{"formula": "InGaAlN3", "sg": "No. 9", "xc": "PET-OMAD-S (machine-learned potential)", "shear modulus (Hill average) [GPa]": 85.52, "Young's modulus (Hill average) [GPa]": 219.3}
{"formula": "ordered Mg0.75Zn0.25O", "sg": "No. 65", "xc": "DFT-PBEsol", "remark": "without LO-TO splitting", "highest zone-center phonon frequency [cm⁻¹]": 555}
{"formula": "In3GaSe2S2", "sg": "No. 156", "case": "-1% biaxial strain in the (0001) plane", "xc": "PBE+D3(BJ)", "volume [Å³ per atom]": 26}
{"formula": "cubic SrTiO3", "sg": "Pm-3m", "xc": "AM05", "volume [Å³ per atom]": 12, "expt.": "volume = 11.91 Å³/atom (diffraction)"}
{"formula": "rock-salt rubidium bromide", "case": "+2% biaxial strain in the (001) plane", "xc": "DFT-PBEsol", "lowest optical phonon at the zone centre (negative if imaginary) [cm⁻¹]": 71.51, "mean electronic relative permittivity": 2.540, "long-wavelength refractive index (mean over directions)": 1.594, "birefringence (extraordinary less ordinary index)": 0.007, "expt.": "unstrained RbBr (Fm-3m): electronic permittivity = 2.34 (square of refractive index); unstrained RbBr (rocksalt, Fm-3m): refractive index = 1.55 (single crystal)"}
{"formula": "antifluorite lithium telluride", "xc": "DFT-PBE", "hole mass (harmonic mean over directions) [m_e]": 0.469}
{"formula": "ordered Hf0.5Zr0.5Se2", "case": "freestanding sheet, +1.6% biaxial strain in its plane", "xc": "DFT-r2SCAN", "electron affinity [eV]": 5.0}
{"formula": "HfZr2Ti3N6", "sg": "No. 156", "case": "-0.5% biaxial strain in the (11-20) plane", "xc": "DFT-PBE", "lattice constant a [Å]": 3.125, "lattice constant c [Å]": 15.19, "density [g/cm³]": 7.578, "mean distance to the nearest neighbour [Å]": 2.180, "shortest distance from Hf to its first shell of neighbours [Å]": 2.216, "longest distance from Hf to its first shell of neighbours [Å]": 2.224}
{"formula": "orthorhombic Ag3Sn", "case": "+2.25% uniaxial strain along [100]", "xc": "DFT-PBE", "volume [Å³ per atom]": 20, "expt.": "unstrained Ag3Sn (Pmmn): volume = 18.49 Å³/atom (diffraction)"}
{"formula": "GaAlNAs", "sg": "No. 156", "case": "-2% biaxial strain in the (0001) plane", "xc": "PET-MAD-S 1.6 (machine-learned potential)", "energy relative to the unstrained cell [meV/atom]": 7.816, "mean in-plane stress, positive in tension [GPa]": -3.844}
{"formula": "In3Al2GaSe6", "case": "freestanding sheet", "xc": "HSE06@PBE", "remark": "doubtful", "electron affinity [eV]": 4.2}
{"formula": "CoCu2Al3", "sg": "No. 123", "xc": "PET-OMat-S (machine-learned potential)", "elastic constant C44 [GPa]": 97.39, "Poisson's ratio (Hill average)": 0.331}
{"formula": "antimony", "sg": "No. 225", "xc": "DFT (LDA)", "volume [Å³ per atom]": 26, "expt.": "volume = 24.49 Å³/atom (diffraction)"}
{"formula": "Hf2P3I3", "sg": "No. 6", "case": "+1.6% biaxial strain in the (001) plane, other dimensions held", "xc": "PBE+D3(BJ)", "density of states within about 0.2 eV of the Fermi level [states/eV per atom]": 0.192, "energy relative to the unstrained cell [meV/atom]": 3.561, "mean in-plane stress, positive in tension [GPa]": 1.378}
{"formula": "AlNO4", "sg": "No. 152", "case": "+1.5% shear strain between [0001] and [1-100]", "xc": "PBE0@PBE", "calculated band gap [eV]": 8.6}
{"formula": "Sr2LaCo3O7", "sg": "P2", "xc": "DFT-r2SCAN", "largest spin moment on one atom [μB]": 2.470}
{"formula": "TaWCSi", "sg": "No. 160", "case": "+1% biaxial strain in the (0001) plane", "xc": "DFT (LDA)", "density of states within about 0.2 eV of the Fermi level [states/eV per atom]": 0.735, "mean Fermi velocity [10⁵ m/s]": 4.083}
{"formula": "ordered InAs0.25Sb0.75", "sg": "No. 38", "case": "on the lattice of Ga4AsSb3", "xc": "DFT-PBEsol", "lowest optical phonon at the zone centre (negative if imaginary) [cm⁻¹]": -39.30}
{"formula": "WSTe", "case": "freestanding sheet, -1% biaxial strain in its plane", "xc": "DFT-PBE", "lowest optical phonon at the zone centre (negative if imaginary) [cm⁻¹]": 149.2}
{"formula": "NbZrSi2O8", "sg": "I-4", "xc": "MACE-MPA-0 (machine-learned potential)", "remark": "without LO-TO splitting", "highest zone-center phonon frequency [cm⁻¹]": 798}
{"formula": "Al2InGaSe6", "sg": "R3", "xc": "DFT (LDA)", "volume [Å³ per atom]": 21}
{"formula": "copper", "sg": "No. 225", "xc": "EAM (force field)", "shear modulus (Hill average) [GPa]": 47.96, "Young's modulus (Hill average) [GPa]": 128.9, "elastic constant C11 [GPa]": 170.0, "elastic constant C12 [GPa]": 121.8, "elastic constant C44 [GPa]": 75.81, "expt.": "shear modulus = 46.4 GPa (annealed), Young's modulus = 124 GPa (wire), C11 = 168.4 GPa (cubic, single crystal, 298 K), C12 = 121 GPa (single crystal, 300 K), C44 = 75.3 GPa"}
{"formula": "HFeS2", "sg": "No. 63", "xc": "PET-OMat-S (machine-learned potential)", "volume [Å³ per atom]": 14}
{"formula": "NaSr2AsI2", "sg": "No. 187", "xc": "rSCAN", "formation energy [eV per atom]": -1.6}